## MoSeTe (Pnma)
r2SCAN+D3(BJ)-ATM results
E_f: -0.52 eV/atom

## SnCN2H5Br3 (Amm2)
PET-MAD-S 1.6 (machine-learned potential) results
remark: doubtful: it relaxed to a cell whose proportions differ from the given one's by over 8%
E_f: -0.52 eV/atom

## GaInSeTe (R3m)
PET-MAD-S 1.6+D3(BJ) (machine-learned potential) results
E_f: -0.55 eV/atom

## t-hafnium(IV) oxide
DFT (r2SCAN) results
remark: doubtful: it includes the strain energy of another functional's geometry
E_f: -3.87 eV/atom
lab value: HfO2 (phase not stated): formation enthalpy = -266 kcal/mol, or -3.84 eV/atom (298 K)

## yttrium vanadate (YVO4) (I41/amd)
DFT-PBEsol results
E_f: -3.13 eV/atom

## Bi4Ge2PbSnTe10 (P1)
PET-OMAD-S (machine-learned potential) results
E_f: -0.17 eV/atom

## B1 rubidium fluoride
SevenNet-0+D3(BJ) (machine-learned potential) results
E_f: -2.75 eV/atom
lab value: formation enthalpy = -554 kJ/mol (cubic, 298 K)

## Cs2PdHgI5Cl (Fmm2)
PW91 results
E_f: -1.11 eV/atom

## AlGaO3 (R3c)
SevenNet-0+D3(BJ) (machine-learned potential) results
E_f: -2.54 eV/atom

## ε-Cu3Sn (Pmmn)
DFT (LDA) results
remark: doubtful: it includes the strain energy of another functional's geometry
E_f: 0.03 eV/atom
lab value: formation enthalpy = -0.085 eV/atom (orthorhombic Cu3Ti type)

## Ca3O4Sr (C2/m)
DFT-PBEsol results
E_f: -2.98 eV/atom

## N3Sc2Y (Immm)
DFT-PBE results
remark: doubtful: it includes the strain energy of another functional's geometry
E_f: -1.86 eV/atom

## CoPtNi (I4mm)
PET-OMat-S (machine-learned potential) results
E_f: -0.05 eV/atom

## CGePb2 (R3m)
DFT-PBEsol results
E_f: 1.03 eV/atom

## K3NaTe2 (P-4m2)
DFT (LDA) results
E_f: -0.98 eV/atom

## β-trisilicon tetranitride (P63/m)
DFT (LDA) results
E_f: -1.63 eV/atom
lab value: formation enthalpy = -828 kJ/mol (powder, 298.15 K, fluorine combustion calorimetry)